DFT results

formula  symmetry  functional  ΔEf [eV atom⁻¹]  expt.
Y₂AsSe  R3̄m, no. 166  r²SCAN  -1.98  -
Sc₃Zr₂N₄  P3̄m1, no. 164  rev-vdW-DF2  -1.85  -
Ba₂Cd₃Bi₄  Cmce, no. 64  r²SCAN  -0.59  -
Ca2ZnN2  I4/mmm  r²SCAN  -0.87  formation enthalpy = -379 kJ/mol, or -0.785 eV/atom (298 K, calorimetry)